DFT results

According to HSE06+D3, Al2GeS [I-42d, tetragonal] has an average volume per atom of 21.2 Å³ per atom.

At the DFT (r2SCAN) level, Ni3Fe2 [Cmmm, orthorhombic] shows a max. atomic moment of 3.09 Bohr magnetons, a magnetization of 1.68 T, an unsigned degree of spin polarisation at E_F of 51 % and an energy gain of the FM state over the most stable alternative spin configuration of 47 meV per magnetic atom. When Fe0.4Ni0.6 (alloy, Fm-3m) is measured, the saturation moment per atom is 1.5 μB (magnetisation).

According to DFT (r2SCAN), Be26SbSe27 [F-43m, cubic] has a heat of formation of -0.83 eV per atom.

According to r2SCAN+rVV10, the (100) face of AlGaCu2Te4 [I-4, tetragonal] has a surface formation energy of 0.86 J/m².

At the DFT (r2SCAN) level, SnAu2Th2 [P4/mbm, tetragonal] shows an average volume per atom of 25.6 Å³ per atom.

At the DFT (r2SCAN) level, InNiGd [P-62m, hexagonal] shows a bulk modulus B_0 of 90 GPa.

According to DFT (r2SCAN), Hg5La [P-62m, hexagonal] has a heat of formation of -0.35 eV per atom.

According to DFT (r2SCAN), the (121) surface of Ag4Ga [I4/m] has an E_ad (intact H2O, r2SCAN) of -0.27 eV.

At the DFT (r2SCAN) level, Si at an interstitial site in Zr2MgN [R-3m, rhombohedral] shows a binding energy of an extra silicon atom to the host lattice of 0.20 eV, a V(host + one Si atom) − V(host) of 8.4 Å³ and a total magnetic moment of the cell with one extra Si atom relative to the pristine cell of 0.00 Bohr magnetons.

According to DFT (r2SCAN), the (110) face of Cu3AsS4 [P-43m, cubic] has a surface formation energy of 0.31 J/m².

At the r2SCAN+rVV10 level, the (332) face of anti-Th3P4-type Bi3La4 shows a surface formation energy of 0.98 J/m².

According to r2SCAN+rVV10, VTe3 [Cmcm, orthorhombic] has a max. atomic moment of 1.06 Bohr magnetons, a magnetization of 0.00 T, an unsigned degree of spin polarisation at E_F of 0.00 % and an energy gain of the FM state over the most stable alternative spin configuration of -19 meV per magnetic atom.

At the DFT (r2SCAN) level, Pt3La4Te [P63/mmc, hexagonal] shows a magnetic moment of 0.00 μB per atom.

At the DFT (r2SCAN) level, the (001) face of MoTaCa2O6 [P21/c, monoclinic] shows a surface formation energy of 1.44 J/m².

According to DFT (r2SCAN), TaAgCs2S4 [Fddd, orthorhombic] has an average volume per atom of 33.3 Å³ per atom. When TaAgCs2S4 (Fddd) is measured, the volume is 32.40 Å³/atom (diffraction).

According to DFT (PBEsol), Cd8Si8Sb15Te [C2, monoclinic] has a modulus of rigidity of 21 GPa and a modulus of elasticity of 55 GPa.